| Crystal | Symmetry | System | Method | Remark | Result | experimental value |
|---|---|---|---|---|---|---|
| SbFeO3 | R3c | - | CHGNet 0.3.0 (machine-learned potential) | not the ground state | bulk modulus 67 GPa | - |
| Cu4SrGe3 | P4/mmm | - | LAK | doubtful: it includes the strain energy of another functional's geometry | formation energy -0.1 eV per atom | - |
| CaCoNi2Ga4 | R-3m | - | MACE-MPA-0 (machine-learned potential) | - | elastic constant C44 42.04 GPa; Poisson's ratio (Hill average) 0.281; longitudinal speed of sound in a polycrystal 4.607 km/s; transverse speed of sound in a polycrystal 2.542 km/s; elastic Debye temperature 335.0 K | - |
| Mg3Hg2Te5 | R3m | - | WC | - | volume 34 Å³ per atom | - |
| SnK2As2 | Ibam | - | PBEsol+D3 | - | electron effective mass 0.16 electron masses | - |
| BaLi2SiO4 | I-42m | same cell size and shape as Li2BaGeO4 | hybrid DFT (HSE06) | - | electron effective mass 0.49 electron masses | - |
| Pb4MgSe5 | R-3m | - | TPSS | - | calculated smallest direct gap 0.481 eV | - |
| ZrTi4Se10 | P-3m1 | shear strain of +0.75% between the [1-100] and [11-20] directions | r2SCAN+D3(BJ) | - | mean distance to the nearest neighbour 2.575 Å; shortest distance from Ti to its first shell of neighbours 2.555 Å; longest distance from Ti to its first shell of neighbours 2.562 Å | - |
| SnCoTe | P21/c | same cell size and shape as RhSnTe | hybrid DFT (HSE06) | - | calculated smallest direct gap 0.379 eV; median energy of the optical transitions 1.906 eV | - |
| Hg3SSe2 | P3m1 | +2% uniaxial strain along [0001], other dimensions held | MACE-MPA-0 (machine-learned potential) | - | energy relative to the unstrained cell 2.595 meV/atom; uniaxial stress, positive in tension 1.391 GPa | - |
| LaCeMn2Al6 | Fm-3m | - | MACE-MPA-0 (machine-learned potential) | - | longitudinal speed of sound in a polycrystal 6.122 km/s; transverse speed of sound in a polycrystal 3.615 km/s; elastic Debye temperature 445.6 K | - |
| AgPd2Mg | F-43m | - | DFT (r2SCAN) | - | volume 16 Å³ per atom | - |
| LiNa2SbS4 | I-4 | - | DFT-PBEsol | - | volume 23 Å³ per atom | - |
| C4H6 | C2/m | (001) biaxial strain, ε_∥ = -2.25%, ε_⊥ = 0 | HSE06+D3(BJ) | doubtful | hole mass (harmonic mean over directions) 1.166 m_e | - |
| rock-salt LiBr | - | - | DFT-PBEsol | - | calculated band gap 5.0 eV | band gap 7.6 eV (NaCl structure) |
| OF2 | Fm-3m | - | r2SCAN+D3(BJ) | - | formation energy 1.5 eV per atom | - |
| In2Y6O | Fm-3m | - | TM | - | volume 25 Å³ per atom | - |
| Fe3WSi2 | P4/mmm | at 12 GPa | DFT-PBEsol | - | volume 11 Å³ per atom | - |
| AlAu6 | R-3 | at 15 GPa | DFT (r2SCAN) | - | lattice constant a 11.67 Å; lattice constant c 2.836 Å; density 18.01 g/cm³; mean distance to the nearest neighbour 2.581 Å; shortest distance from Au to its first shell of neighbours 2.581 Å; longest distance from Au to its first shell of neighbours 2.911 Å | - |
| cubic CdS | F-43m | - | r2SCAN+SOC | - | electron effective mass 0.15 electron masses | CdS (phase not stated): electron mass 0.21 m_e (averaged effective mass) |
| Cu4SiGeS6 | P1 | - | TASK | - | electron effective mass 0.36 electron masses | - |
| BiPt4Ag4 | I4/mmm | - | DFT-PBEsol | - | lowest optical phonon at the zone centre (negative if imaginary) 71.45 cm⁻¹ | - |
| Fe8TiHf3 | R3m | +0.75% equibiaxial strain in (10-10) | PBEsol+DMFT | - | largest lasting moment of a d shell in the paramagnet 0.796 μB; largest instantaneous moment of a d shell 1.950 μB; mass enhancement of the quasiparticles 1.910 | - |
| C15 Co2Zr | - | - | DFT (r2SCAN) | - | Poisson's ratio (Hill average) 0.301; longitudinal speed of sound in a polycrystal 6.109 km/s; transverse speed of sound in a polycrystal 3.260 km/s; elastic Debye temperature 457.3 K | Debye temperature 420 K (from elastic constants) |
| KGeBi | P63mc | - | PET-OMat-S (machine-learned potential) | - | lowest optical phonon at the zone centre (negative if imaginary) 27.34 cm⁻¹ | - |
| CrHf8 | I4/mmm | - | DFT (r2SCAN) | - | density of states within about 0.2 eV of the Fermi level 1.423 states/eV per atom | - |
| MnCs2F6 | P-3m1 | (0001) biaxial strain, ε_∥ = +2%, ε_⊥ = 0 | DFT (r2SCAN) | doubtful | hole mass (harmonic mean over directions) 7.778 m_e | - |
| Tl2ZnF4 | I4/mmm | - | PET-MAD-S 1.6 (machine-learned potential) | - | elastic constant C11 75.73 GPa; elastic constant C12 30.80 GPa; elastic constant C13 28.97 GPa; elastic constant C33 62.51 GPa; elastic constant C44 -0.56 GPa | - |
| palmierite-type V2Sr3O8 | - | -1% equibiaxial strain in (10-10) | MACE-MPA-0 (machine-learned potential) | - | volume 15 Å³ per atom | unstrained V2Sr3O8 (R-3m): volume 14.10 Å³/atom (diffraction) |
| Pt2SnSSe5 | Cm | same cell size and shape as TiPt2SSe5 | r2SCAN+D3(BJ) | - | calculated smallest direct gap 1.180 eV | - |
| SrMnPb | P4/nmm | on the lattice of SrMnGe | PBEsol+DMFT | - | calculated band gap 0.0 eV | - |
| CuCo3Nb2 | R-3m | - | hybrid DFT (HSE06) | - | density of states within about 0.2 eV of the Fermi level 0.551 states/eV per atom | - |